Al7PAs2Sb4 (#160) by PBEsol -> mean atomic volume 26 A^3/atom
Pt3Nb2 (#139) by r2SCAN -> mean atomic volume 16 A^3/atom
Ru10TiTa (#47) by PBEsol -> mean atomic volume 14 A^3/atom
Ag2Te3 (#43) by r2SCAN -> mean atomic volume 31 A^3/atom
L12 Rh3Ti, (110) biaxial strain, ε = +2.4% by PBEsol -> mean atomic volume 14 A^3/atom; vs observed: unstrained Rh3Ti (Pm-3m): volume = 13.96 Å³/atom (diffraction)
InBPSb (#17) by r2SCAN -> mean atomic volume 21 A^3/atom
C10H10Cl4N2Pt (#12), P = 1.5 GPa by HSE06+D3(BJ) -> mean atomic volume 11 A^3/atom; vs observed: C10H10Cl4N2Pt (C2/m) at ambient pressure: volume = 11.74 Å³/atom (173 K, diffraction)
Pt3Cu5 (P4mm) by PBEsol -> mean atomic volume 13 A^3/atom